Calculated properties

## barium imide (Cmcm, no. 63)
r2SCAN+rVV10 results
calculated band gap: 1.65 eV

## DyCuS₂ (Pnma, no. 62)
hybrid DFT (HSE06) results
remark: 4f levels left out
calculated least direct gap: 2.66 eV

## double perovskite Sr₂ScTaO₆ (P2₁/c, no. 14)
r2SCAN (on a learned potential's structures, which DFT didn't relax again where its forces were small, with any size correction from that potential's own relaxations) results
migration barrier for interstitial Cu: 0.94 eV

## La₇Te₈ (Fm3̄m, no. 225)
r2SCAN+rVV10 results
formation energy: -1.85 eV/atom

## dipotassium hexafluoronickelate (Fm3̄m, no. 225)
DFT (r2SCAN) results
formation energy: -2.50 eV/atom
measured: formation enthalpy -1963 kJ/mol, or -2.261 eV per atom (at 298 K, by solution calorimetry)

## ⅓ CH3 + ⅓ CN + ⅓ H on the C face of 3C-SiC(111) at +0.8% strain
r2SCAN results
electron affinity: 6.14 eV

## (100) NbCo₂Ni surface (Ama2, no. 40)
learned potential, on a structure that it relaxed and DFT didn't results
adsorption energy of H by a learned potential, which relaxed the structure: -0.75 eV
adsorption energy of N by a learned potential, which relaxed the structure: -0.67 eV
adsorption energy of H less that of N by a learned potential, which relaxed the structure: -0.08 eV

## (110) AcRuSi₃ surface (I4mm, no. 107)
DFT (r2SCAN) results
work function: 3.96 eV

## lanthanum hydroxide oxide (Pnma, no. 62)
r2SCAN+rVV10 results
density: 5.46 g/cm³
energy above competing phases: 30 meV/atom
cohesive energy: 5.86 eV/atom
measured: LaO(OH) (monoclinic, P21/m): density 5360 kg/m³

## cobalt monogermanide (Pnma, no. 62)
DFT (r2SCAN) results
volume: 13.1 Å³/atom

## Ac₂Ni₂Hg (Cmmm, no. 65)
r2SCAN+rVV10 results
formation energy: -0.36 eV/atom

## SmAu4Al8 (I4/mmm), interstitial H
DFT (r2SCAN) results
remark: 4f moments left out
binding energy of one added H atom: -0.27 eV
volume that one added H atom takes up: 11.1 Å³
change of the cell's net moment with one H atom added: 0.00 μB

## LiYTe₂ (I4₁/amd, no. 141), point defect Hᵢ
r2SCAN+rVV10, against HSE06's band edges results
defect's donor level, below the conduction-band bottom: 0.69 eV
interstitial hydrogen's acceptor level above the valence-band top: 0.86 eV
defect's deepest level, from the nearer band edge: 0.69 eV

## LuNiAl4 (Cmcm)
DFT (r2SCAN) results
net magnetic moment: 0.00 μB/atom

## SiO2: α-quartz with 1 N and 1 O added, structure dcced2
DFT (r2SCAN) results
energy from the start: -4.31 eV

## Ba₂EuO₃ (P3̄m1, no. 164)
r2SCAN, with faces that PET-OMat relaxed and DFT didn't results
formation energy of a 5 nm particle, from slabs that a learned potential alone relaxed: -2.781 eV per atom